DFT results

Compound, Space group, Case, Theory, Remark, Result, measured
CsNaCaI3Br, Pnma, -, r²SCAN, -, computed least direct gap 3.87 eV, -
GeAsSe, P-3m1, -, r2SCAN+rVV10, -, volume 22.8 Å³ per atom, GeAsSe (Pnna): volume 24.94 Å³/atom (diffraction)
NbO2, Cmmm, -, r2SCAN+rVV10, -, net magnetic moment 0.00 μB per atom, -
α-GeSe, Pnma, (201) slab, r2SCAN+rVV10, -, surface energy 0.34 J/m², -
MoB, P21/m, (310) surface, r²SCAN, -, surface energy 2.54 J/m², -
Na9CoSi6O18, R-3, -, r2SCAN+rVV10, -, volume 11.2 Å³ per atom, -
AgGaSiS4, I-4, (100) slab, r²SCAN, -, surface energy 0.48 J/m², -
CsAg2As, I41/amd, -, HSE06+D3, -, formation energy -0.09 eV per atom, -
Cs3BiTe3, Pnma, -, r2SCAN+rVV10, -, bulk modulus 12 GPa, -
CaLa3ZnAl5Th4Si6O10, R3m, -, r²SCAN, -, computed band gap 0.00 eV, -
Pb2HgSe3, R3m, -, r2SCAN+rVV10, -, net magnetic moment 0.00 μB per atom, -
WSe2, R3m, carriers: holes, "PBEsol, with HSE06's band energies", -, "hole mobility from full matrix elements, along the best axis 500 cm²/(V s); hole mobility in the basal plane 500 cm²/(V s); hole mobility along c, where the crystal is tetragonal, trigonal or hexagonal 230 cm²/(V s); weighted hole mobility, the mobility times the density-of-states mass to the power 3/2 230 cm²/(V s); momentum relaxation time of holes 160 fs; size of the Seebeck coefficient with 10¹⁸ holes per cm³, by that model 410 μV/K", -
ordered ReGe0.5Si0.5, P-6m2, (0001) slab, r²SCAN, -, work function 4.97 eV, -
Cs2LaReN4, P21, -, r²SCAN, -, formation energy -0.81 eV per atom, -
Pb3Se2S, P63/mmc, -, "r2SCAN+rVV10 with the gap of HSE06, with independent particles", -, film's extinction coefficient k at 365 nm 3.81; film's refractive index n at 365 nm 3.84, -
ordered K0.5Li0.5O, P4/nmm, -, r²SCAN, -, density 2.52 g/cm³; cohesive energy 3.32 eV/atom, -
Ag3Au3Ta2Te8, R3m, -, r2SCAN+rVV10, -, computed band gap 1.36 eV, -
BeAs, I-4m2, -, r²SCAN, -, net magnetic moment 0.00 μB per atom, -
Sc4TiTaMo4C10, R3m, (10-14) surface, r²SCAN, perhaps lowered by a distortion, surface energy 2.28 J/m², -
TlPb2Mg2V3O12, I41/acd, temperature: 300, r2SCAN+U, -, lattice thermal conductivity along c at 300 K by the Boltzmann equation in r2SCAN+U 0.76 W/(m K), -
YScTe2Se2, P21/c, "temperature: 600, bands: hse06, carriers: electrons, doping: 19", perturbation theory (r2SCAN), -, "electronic permittivity, as AMSET was given it 16.8", -
MnAu7, Fm-3m, "double counting: fixed, bands: r2scan, kelvin: 600", r2SCAN+DMFT at 600 K with a fixed double counting, -, resistivity's change with a tenth of the assumed scattering rate 42 %; paramagnet's electronic thermal conductivity at 600 K by DMFT 37.1 W/(m K), -
Hg2CdZnS4, P-42m, -, r2SCAN+rVV10, -, net magnetic moment 0.00 μB per atom, -
LiBiO2, P21/c, gap: G0W0, G₀W₀@r2SCAN, -, "computed least direct gap by G0W0, before the exciton 3.91 eV", -
Al5Nb3O12, P-3c1, -, r2SCAN+rVV10, -, bulk modulus 201 GPa, -
Zr2CN, I41/amd, -, r²SCAN, -, bulk modulus 247 GPa, -
LaWB4, Pbam, -, HSE06, -, computed band gap 0.42 eV, -
Zr6TiN6H2, R3m, -, r²SCAN, -, formation energy -1.66 eV per atom, -
MgSnN2, I-42d, -, r2SCAN+rVV10, -, net magnetic moment 0.00 μB per atom, -
Ruddlesden-Popper Ba2SnO4, -, -, G₀W₀@r2SCAN, -, "computed excess of the least direct gap over the band gap by G0W0, before the exciton 0.38 eV", -
MgNi2V2O8, Cmce, (120) slab, r²SCAN, -, surface energy 1.13 J/m², -
chalcopyrite AgInS2, -, -, r2SCAN+rVV10, -, bulk modulus 62 GPa, bulk modulus 54.1 GPa (chalcopyrite)